Simulation summary

Calculations on BaGa2As2O7 (R32) with MACE-MPA-0 (machine-learned potential) yield a heat of formation of -2.01 eV per atom. Calculations on RbCdSbBr3Cl3 (P1) (+1.6% uniaxial strain along [100], other dimensions held) with r2SCAN0+SOC yield a theoretical bandgap energy of 4.55 eV. Calculations on FeS (P4/nmm) (uniaxial [100] strain of +2%) with LDA yield a cell volume per atom of 15.2 Å³/atom. Experiment gives unstrained FeS (P4/nmm) a volume of 17.03 Å³/atom (298 K, diffraction). With DD-r2SCANH, we obtain for MgSr2Sb2 (Cmc21) a theoretical bandgap energy of 1.72 eV. Calculations on Ni2LaMgP2 (P-3m1) (biaxially strained by -0.5% in the (11-20) plane) with HSE06 yield a theoretical bandgap energy of 0.00 eV. Calculations on MoV (Cmmm) with LAK yield a cell volume per atom of 15.1 Å³/atom. Calculations on BaCrF6 (R-3m) with CHGNet 0.3.0 (machine-learned potential) yield a minimum optical phonon frequency ω_min at the Γ point (imaginary modes negative) of 18.80 cm-1. With PBE0, we obtain for Al3Ir3ZrHf2Mg3 (Imm2) a B0 of 158 GPa. With mBEEF, we obtain for Cd3HgS2Se2 (Pmm2) a heat of formation of -0.58 eV per atom. Calculations on GaMn2Ge (I4mm) with HSE12s (remark: doubtful: it relaxed to a cell whose proportions differ from the given one's by over 8%) yield a cell volume per atom of 18.2 Å³/atom. Calculations on AgRb4H5 (R-3m) with r2SCAN yield a crystal density of 3.449 g/cm³, a mean NN distance of 2.758 angstrom, an a-axis lattice constant of 3.906 angstrom, a lattice constant c of 49.72 angstrom and an average distance from the Ag site to its 6 nearest neighbors of 2.435 angstrom. With mBEEF, we obtain for InZn2Pt (I-4m2) a density of electronic states g(E) within roughly 0.2 eV on either side of the Fermi level of 0.152 states/eV per atom and a mean Fermi speed of 12.29 10⁵ m/s. With r2SCAN, we obtain for GaAl3P2As2 (Amm2) (uniaxial [100] strain of +0.8%) an a-axis lattice constant of 3.974 angstrom, a lattice parameter b of 7.880 angstrom, a lattice constant c of 11.10 angstrom, a crystal density of 3.463 g/cm³, a mean NN distance of 2.401 angstrom and a d_min(P–first shell) of 2.385 angstrom. Calculations on TiZrGe2As2 (P4mm) with WC yield a heat of formation of -0.71 eV per atom. Calculations on Ga2In3Sc3N8 (P2/m) (biaxially strained by +2.4% in the (010) plane) with PBEsol yield a cell volume per atom of 11.7 Å³/atom. Calculations on VHfSc2O (P4/mmm) with AM05 (remark: not the ground state) yield a density of electronic states g(E) within roughly 0.2 eV on either side of the Fermi level of 0.940 states/eV per atom, a spin polarization near EF of -23.69 % and a largest local magnetic moment (spin contribution) of 1.028 μB.